DFT results

MnP-type palladium monosilicide (space group Pnma, #62) / WC / density of states within about 0.2 eV of the Fermi level: 0.249 states/eV per atom
rock-salt sodium hydride(110) surface, slab thickness = 8.5 Å / GGA-PBE / ionization energy: 4.05 eV
NbW (space group Cmme), (010) surface, 9.1 Å film / GGA-PBE / work function: 4.60 eV
Co2NiRuSi8 (space group Pmm2, #25) / LDA (remark: doubtful: it includes the strain energy of another functional's geometry) / formation energy: -0.48 eV/atom
Ge3SnSi2N8 (space group C2) / MACE-MPA-0 (machine-learned potential) / formation energy: -0.30 eV/atom
Fe3Sn(110) surface (space group Fm-3m, #225), slab thickness = 6.3 Å / GGA-PBEsol / work function: 4.60 eV
ordered Al0.25Ga0.75Sb (space group P-43m, #215) / GGA-PBE / lattice constant a: 6.215 Å
SnBiSbTe4 (space group R3m, #160) / revTPSS / theoretical smallest direct gap: 0.277 eV
ordered In0.5Al0.5As (space group P-3m1, #164), point defect Sn_As, 12.5% Sn doping / r²SCAN / density of states within about 0.4 eV of the Fermi level: 0.317 states/eV per atom
Mg3H4O5 (space group P-3m1, #164), point defect Bi_Mg (site 1 of 2), 1 out of 12 / r2SCAN+D3(BJ) (remark: doubtful: the result may have an error that comes from the set-up or the analysis) / mean distance from the doped site to its 6 nearest neighbours: 2.408 Å
wurtzite indium phosphide(10-10) surface, slab thickness = 10.7 Å / LDA / theoretical band gap: 0.99 eV; vs expt.: InP (P63mc): band gap 1.42 eV (nanostructure, 300 K, photoluminescence)
CdSnSeTe (space group R3m), neutral Sn-on-Se antisite, 28-atom cell, from the pure elements / MACE-MPA-0 (machine-learned potential) / formation energy: 1.27 eV